DFT-HSE06 gives neutral interstitial O in ScHf6N8 (No. 225) (30-site supercell) a N(E) within ~0.4 eV of E_F of 0.117 states/eV per atom.
rev-vdW-DF2 predicts that a (001) film of WPd4 (approximately 8 Å thick, with Ni on the outermost Pd sites) has a N(E) within ~0.2 eV of E_F of 1.020 states/eV per atom.
DFT-PBEsol predicts that MgYPt2 (P4/mmm) has a lowest zone-center optical phonon frequency (negative if imaginary) of 95.91 cm⁻¹.
DFT-r2SCAN gives neutral K on the Sr site in KSrBrI2 (No. 63) (30-site supercell) an average nearest-neighbor outward relaxation at the defect site of 0.204 Å and a maximum host-atom displacement of 0.246 Å.
In experiments on Bi2Se2Te (alloy, R-3m), the band gap is 0.25 eV (ARPES at 10-80 K). HSE06+D3(BJ) gives skippenite (Bi2Se2Te) a computed widest gap in the density of states around E_F of 1.110 eV and a computed HOMO-LUMO gap of 1.110 eV.
DFT-PBEsol predicts that neutral Co on the Al site (next to 3 Al, 12 Co and 1 Ti) in TiNbCo8Al2 (No. 156) (36-atom cell, μ_i = μ_i(pure element)) has a formation energy of 1.2 eV.
DFT-HSE06 gives a Sb atom occupying a Te lattice site (site 1 of 2) in ordered ZnS0.375Se0.375Te0.25 (No. 156) (site fraction 1/6) (remark: doubtful: it includes the strain energy of another functional's geometry) an energy of substitution of 1.6 eV.
DFT-r2SCAN predicts that LaMo23Ir8 (I-4m2) has a cell length a of 10.03 Å and a lattice parameter c of 10.01 Å.
DFT-HSE06 gives the Au5Ag6Ga(001) surface (No. 71) (17.9 Å slab) (remark: doubtful: it includes the strain energy of another functional's geometry) a surface formation energy of 0.9 J/m^2.
DFT-HSE06 predicts that a neutral vacant S site (site 2 of 2) in Mg3S2Se (No. 9) (48-site supercell) has an average nearest-neighbor outward relaxation at the defect site of -0.202 Å and a maximum host-atom displacement of 0.250 Å.
r²SCAN+rVV10 gives the neutral Se self-interstitial in MgSc5Se6 (No. 12) (36-site supercell) a N(E) within ~0.4 eV of E_F of 0.465 states/eV per atom.
DFT-r2SCAN gives the NaMg2AlS4(100) surface (No. 121) (15.0 Å slab) a surface formation energy of 0.8 J/m^2.
DFT-r2SCAN gives a Zn atom occupying a Cu lattice site in Hf4PdCu (No. 65) (site fraction 1/6) an energy of substitution of -0.2 eV.
DFT-r2SCAN predicts that KHBr2 (No. 194) has a reciprocal of the direction-averaged inverse hole effective mass of 1.524 mₑ.
DFT-r2SCAN gives the HfNbMn2(110) surface (No. 123) (4.3 Å slab) (remark: doubtful) a surface formation energy of 1.9 J/m^2.
AM05 gives a neutral vacant Zn site in Ni3ZnSi2 (No. 191) (36-atom cell, μ_i = μ_i(pure element)) (remark: doubtful: it includes the strain energy of another functional's geometry) a formation energy of 2.0 eV.